1. ruthenium metal: MS2 longitudinal acoustic velocity (vL) 7.15 km/s, S-wave velocity VS 4.17 km/s, characteristic Debye temperature Θ 580 K [measured: longitudinal speed of sound 6.78 km/s (single crystal, 295 K), transverse speed of sound 3740 m/s (hcp), Debye temperature 600 K (0 K)]
2. YNiGe3 [#65]: r²SCAN longitudinal acoustic velocity (vL) 5.40 km/s, S-wave velocity VS 3.16 km/s
3. LaTi2Al20 [#227]: vdW-DF2 longitudinal acoustic velocity (vL) 6.68 km/s, S-wave velocity VS 4.09 km/s, characteristic Debye temperature Θ 512 K
4. chalcopyrite copper gallium selenide: LAK longitudinal acoustic velocity (vL) 4.56 km/s, S-wave velocity VS 2.53 km/s, characteristic Debye temperature Θ 292 K [measured: Debye temperature 275 K (chalcopyrite)]
5. lanthanum tritelluride [#63]: rev-vdW-DF2 longitudinal acoustic velocity (vL) 3.25 km/s, S-wave velocity VS 1.83 km/s, characteristic Debye temperature Θ 182 K [measured: Debye temperature 180.4 K (single crystal, calorimetric, relaxation calorimetry)]
6. α-titanium silicocarbide: vdW-DF3-opt2 longitudinal acoustic velocity (vL) 9.18 km/s, S-wave velocity VS 5.63 km/s, characteristic Debye temperature Θ 810 K [measured: longitudinal speed of sound 9.142 km/s (polycrystal, ultrasonic pulse-echo), transverse speed of sound 5570 m/s (312 MAX phase), Debye temperature 663 K (312 MAX phase, calorimetric)]
7. Mn5Si3-type Zr5Si3 [P63/mcm]: LAK longitudinal acoustic velocity (vL) 6.67 km/s, S-wave velocity VS 4.00 km/s, characteristic Debye temperature Θ 487 K [measured: Debye temperature 434 K (calorimetric, low-temperature specific heat)]
8. monoclinic copper germanium sulfide: BLYP longitudinal acoustic velocity (vL) 4.96 km/s, S-wave velocity VS 2.77 km/s, characteristic Debye temperature Θ 334 K [measured: longitudinal speed of sound 5.66 km/s (298 K, ultrasonic), Debye temperature 254 K (300 K)]
9. bismuth copper oxyselenide [#129]: rev-vdW-DF2 longitudinal acoustic velocity (vL) 3.78 km/s, S-wave velocity VS 1.93 km/s, characteristic Debye temperature Θ 247 K [measured: longitudinal speed of sound 3.29 km/s (polycrystal, 295 K, ultrasonic pulse-echo), transverse speed of sound 1900 m/s, or 1.9 km/s (298 K), Debye temperature 243 K (polycrystal, from elastic constants, from ultrasonic speeds of sound)]
10. C15 CsBi2: rVV10 longitudinal acoustic velocity (vL) 2.38 km/s, S-wave velocity VS 1.17 km/s, characteristic Debye temperature Θ 114 K [measured: Debye temperature 123 K (single crystal, calorimetric, low-temperature specific heat)]
11. gamma-lithium aluminum oxide: revPBE longitudinal acoustic velocity (vL) 7.95 km/s, S-wave velocity VS 4.58 km/s, characteristic Debye temperature Θ 678 K [measured: LiAlO2 (phase not stated): Debye temperature 676 K (calorimetric, low-temperature heat capacity)]
12. sperrylite (platinum diarsenide): RPBE longitudinal acoustic velocity (vL) 4.80 km/s, S-wave velocity VS 2.81 km/s, characteristic Debye temperature Θ 346 K [measured: Debye temperature 325 K (approximate)]
13. thulium nickel borocarbide [#139]: revPBE+D3 longitudinal acoustic velocity (vL) 6.00 km/s, S-wave velocity VS 3.06 km/s, characteristic Debye temperature Θ 461 K [measured: TmNi2B2C (phase not stated): Debye temperature 320 K (1.5 to 400 K, calorimetric, specific heat)]
14. hcp cadmium metal: revTPSS longitudinal acoustic velocity (vL) 3.33 km/s, S-wave velocity VS 1.79 km/s, characteristic Debye temperature Θ 212 K [measured: longitudinal speed of sound 2.8 km/s, transverse speed of sound 1.5 km/s (293 K, isotropic solid), Debye temperature 168 K (calorimetric, fitted to heat capacity curve)]
15. Tl [P63/mmc]: r²SCAN+D3 longitudinal acoustic velocity (vL) 1.95 km/s, S-wave velocity VS 0.745 km/s, characteristic Debye temperature Θ 79.4 K [measured: longitudinal speed of sound 1630 m/s, or 1.63 km/s (hcp), transverse speed of sound 480 m/s, or 0.48 km/s, Debye temperature 79 K (0 K, calorimetric, low-temperature limit)]
16. thallium gallium telluride [#140]: revPBE+D3 longitudinal acoustic velocity (vL) 2.69 km/s, S-wave velocity VS 1.58 km/s, characteristic Debye temperature Θ 168 K [measured: Debye temperature 155 K (TlSe type)]
17. wurtzite InN [P63mc]: SCAN longitudinal acoustic velocity (vL) 5.61 km/s, S-wave velocity VS 2.88 km/s, characteristic Debye temperature Θ 385 K [measured: Debye temperature 660 K (calorimetric, fit over narrow temperature range, heat capacity Debye fit)]
18. YCo3B2 [#191]: vdW-DF3-opt2 longitudinal acoustic velocity (vL) 7.22 km/s, S-wave velocity VS 4.15 km/s, characteristic Debye temperature Θ 622 K [measured: Debye temperature 573 K (calorimetric, specific heat)]
19. cubic SrF2 [Fm-3m]: rVV10 longitudinal acoustic velocity (vL) 5.27 km/s, S-wave velocity VS 2.81 km/s, characteristic Debye temperature Θ 367 K [measured: longitudinal speed of sound 5.249 km/s (fluorite, 298 K, Hill average of single-crystal constants, ultrasonic pulse), transverse speed of sound 2.857 km/s (fluorite, 298 K, Hill average of single-crystal constants, ultrasonic pulse), Debye temperature 378 K (cubic, single crystal)]
20. hcp Hf [P63/mmc]: PBE+D3 longitudinal acoustic velocity (vL) 3.74 km/s, S-wave velocity VS 2.07 km/s, characteristic Debye temperature Θ 246 K [measured: longitudinal speed of sound 3671 m/s, transverse speed of sound 2000 m/s (hcp), Debye temperature 252 K (99.96% purity)]
21. YIG [#230]: revPBE longitudinal acoustic velocity (vL) 6.63 km/s, S-wave velocity VS 3.55 km/s, characteristic Debye temperature Θ 512 K [measured: longitudinal speed of sound 7.29 km/s (garnet), transverse speed of sound 3.886 km/s (garnet, 293 K, Hill average of single-crystal elastic constants, ultrasonic pulse), Debye temperature 560 K (from elastic constants)]
22. corundum-type titanium sesquioxide: SCAN longitudinal acoustic velocity (vL) 8.81 km/s, S-wave velocity VS 4.52 km/s, characteristic Debye temperature Θ 693 K [measured: longitudinal speed of sound 8.523 km/s (α-Al2O3 type, 300 K, Hill average of single-crystal constants, ultrasonic pulse), transverse speed of sound 4.529 km/s (α-Al2O3 type, 300 K, Hill average of single-crystal constants, ultrasonic pulse), Debye temperature 689.6 K (α-Al2O3 type (trigonal), single crystal, 300 K, from elastic constants, from Hill average moduli, ultrasonic pulse)]
23. Nb2AlC MAX phase: revPBE longitudinal acoustic velocity (vL) 7.13 km/s, S-wave velocity VS 4.24 km/s, characteristic Debye temperature Θ 568 K [measured: longitudinal speed of sound 7.125 km/s (polycrystal, ultrasonic speeds of sound), transverse speed of sound 4306 m/s (211 MAX phase), Debye temperature 540 K (polycrystal, calorimetric, low-temperature heat capacity)]
24. CsCl-type thallium(I) bromide [#221]: PBE longitudinal acoustic velocity (vL) 2.05 km/s, S-wave velocity VS 1.03 km/s, characteristic Debye temperature Θ 105 K [measured: longitudinal speed of sound 2.13 km/s (298 K), transverse speed of sound 1.096 km/s (CsCl type, single crystal, 298 K, Hill average of single-crystal constants, ultrasonic pulse), Debye temperature 114 K (from elastic constants)]
25. cubic magnesium silicide: r²SCAN longitudinal acoustic velocity (vL) 7.98 km/s, S-wave velocity VS 5.07 km/s, characteristic Debye temperature Θ 601 K [measured: Debye temperature 578 K (from elastic constants, from measured elastic constants)]
26. SrAuSi3 [I4mm]: SCAN longitudinal acoustic velocity (vL) 5.10 km/s, S-wave velocity VS 2.83 km/s, characteristic Debye temperature Θ 352 K [measured: Debye temperature 410 K (polycrystal, calorimetric, low-temperature specific heat)]
27. calcium magnesium silicide [#62]: PBE longitudinal acoustic velocity (vL) 6.83 km/s, S-wave velocity VS 4.24 km/s, characteristic Debye temperature Θ 489 K
28. zinc-blende AlAs [F-43m]: r²SCAN+D3 longitudinal acoustic velocity (vL) 6.08 km/s, S-wave velocity VS 3.47 km/s, characteristic Debye temperature Θ 403 K [measured: longitudinal speed of sound 5.7 km/s (approximate, derived from GaAs/AlAs superlattice line frequencies with elastic model, along growth axis, Raman folded acoustic phonons), Debye temperature 417 K (cubic, 300 K)]
29. L12 YbIn3: SCAN longitudinal acoustic velocity (vL) 3.38 km/s, S-wave velocity VS 1.95 km/s, characteristic Debye temperature Θ 224 K
30. MnGa4 [#229]: revPBE+D3 longitudinal acoustic velocity (vL) 5.46 km/s, S-wave velocity VS 3.32 km/s, characteristic Debye temperature Θ 425 K [measured: Debye temperature 389 K (cubic PtHg4 type, calorimetric, relaxation calorimetry)]
31. Ba4Cu3Ge20 [Pm-3n]: PBE+D3 longitudinal acoustic velocity (vL) 4.06 km/s, S-wave velocity VS 2.14 km/s, characteristic Debye temperature Θ 251 K [measured: Debye temperature 258 K (clathrate, single crystal, single-crystal X-ray diffraction)]
32. orthopyroxene manganese metagermanate: BLYP longitudinal acoustic velocity (vL) 4.42 km/s, S-wave velocity VS 2.64 km/s, characteristic Debye temperature Θ 366 K [measured: Debye temperature 230 K (orthopyroxene (enstatite type), calorimetric, from heat capacity between 15.6 and 29 K); MnGeO3 (ilmenite structure, R-3): longitudinal speed of sound 6.96 km/s (polycrystal), transverse speed of sound 3.61 km/s (polycrystal)]